Calculated properties

| Formula | Symmetry | experiment | Method | Mean atomic volume [Å³/atom] |
|---|---|---|---|---|
| DyAuGe | P63mc | volume = 20.46 Å³/atom (diffraction) | DFT-r2SCAN | 20.7 |